DFT results

## AlBiB$_{2}$O$_{6}$ (C2, monoclinic), +3.38% shear deformation between [100] and [010]
LDA results
theoretical min. direct gap: 4.211 eV

## CoFeSi (Pnma, orthorhombic), (010) plane strained biaxially by -1.2%
HISS results
theoretical E$_{g}$: 0.00 eV

## pyrochlore Sn$_{2}$La$_{2}$O$_{7}$, -1% strain applied along the [001] axis
r²SCAN results
m$_{h}$* (harmonic average over directions): 1.021 m_0
E$_{strained}$ − E$_{unstrained}$: 0.898 meV/atom
axial stress under uniaxial loading (tensile positive): -2.040 GPa

## CSe$_{2}$ (Pnma, orthorhombic)
r²SCAN+D4+SOC results
remark: doubtful: it includes the strain energy of another functional's geometry
enthalpy of formation: 0.67 eV per atom

## NiCo$_{2}$Fe$_{3}$ (C2/m, monoclinic), at p = 9 GPa
GGA-PBEsol results
average volume per atom: 10.3 Å^3/atom

## Al$_{2}$Ga$_{3}$N$_{4}$P (R3m, rhombohedral)
r²SCAN results
enthalpy of formation: -0.82 eV per atom

## CdPb$_{6}$STe$_{6}$ (R3m, rhombohedral), (0001) plane strained biaxially by +1%
r²SCAN results
theoretical E$_{g}$: 0.90 eV

## ReZr$_{2}$Te$_{6}$ (C2/m, monoclinic)
LDA results
remark: doubtful
degree of spin polarisation around E$_{F}$: 2.61 %
largest single-site spin moment (m$_{max}$): 0.268 μB

## Al$_{2}$Cu$_{3}$Pt$_{3}$ (Pmmm, orthorhombic)
EAM (force field) results
remark: doubtful: it relaxed to a cell whose proportions differ from the given one's by over 8%
G$_{Hill}$: 50.11 GPa
E$_{VRH}$: 136.4 GPa
VRH Poisson's ratio: 0.361
isotropic aggregate V$_{P}$: 4.261 km s⁻¹
polycrystalline shear wave velocity: 1.988 km s⁻¹
Debye temperature derived from elastic moduli: 279.3 K

## WOCl$_{2}$ (C2/m, monoclinic), at p = 1.5 GPa
HSE06 results
average DOS within approximately ±0.2 eV of the Fermi level: 0.173 states/eV per atom

## TlBaO$_{3}$ (Pm$\bar{3}$m, cubic)
r²SCAN-L results
average volume per atom: 16.0 Å^3/atom

## Al$_{3}$Co$_{2}$Fe (I4/mmm, tetragonal), I4/mmm-type order, 56% pairs of dissimilar atoms
HISS results
theoretical E$_{g}$: 0.00 eV

## InCdLiSe$_{3}$ (Cm, monoclinic), (010) plane strained biaxially by +1%
HSEsol results
CBM effective mass: 0.17 m_0

## Fe2Pd5 (C2/c), -2.4% uniaxial strain along [010]
r²SCAN results
average DOS within approximately ±0.4 eV of the Fermi level: 0.659 states/eV per atom
degree of spin polarisation around E$_{F}$: -60.43 %
largest single-site spin moment (m$_{max}$): 3.394 μB

## MgMn2B2 (I4/mmm)
LDA results
enthalpy of formation: -0.16 eV per atom

## CrBrI$_{2}$ (Amm2, orthorhombic)
r²SCAN+rVV10 results
remark: not the ground state; doubtful
m$_{h}$* (harmonic average over directions): 1.219 m_0

## Ti$_{2}$ZrHfSe$_{8}$, two-dimensional (2D) nanosheet, uniaxial strain ε$_{yy}$ = +1%, y in-plane and ⊥ shortest lattice vector
HSE06 results
ionization energy: 5.81 eV

## Ti$_{2}$SrBaO$_{6}$ (P4/mmm, tetragonal), (001) plane strained biaxially by -0.8%
PET-OMat-S (machine-learned potential) results
average volume per atom: 12.6 Å^3/atom

## C$_{6}$H$_{8}$N$_{3}$O$_{5}$Re (P$\bar{1}$, triclinic)
r²SCAN+D3(BJ) results
average volume per atom: 10.0 Å^3/atom
experiment: volume 10.56 Å³/atom (292 K, diffraction)

## Ta$_{4}$Zr$_{4}$SiGe$_{3}$ (Pm, monoclinic), using the Zr$_{4}$Mo$_{4}$SiGe$_{3}$ cell parameters
GGA-PBEsol results
bulk modulus K: 212 GPa

## BaSiO3 (P212121), -2.4% biaxial strain in the (001) plane
HSE06 results
theoretical min. direct gap: 6.672 eV
median energy of optical transitions: 13.33 eV

## PtIrZn$_{6}$ (P4/mmm, tetragonal)
SevenNet-l3i5 (machine-learned potential) results
bulk modulus K: 141 GPa

## MoHf$_{4}$CN$_{4}$ (I4mm, tetragonal)
GGA-PBEsol results
enthalpy of formation: -1.48 eV per atom

## PtCo$_{3}$Fe$_{3}$Mn (Pmm2, orthorhombic)
GGA-PBEsol results
average volume per atom: 11.6 Å^3/atom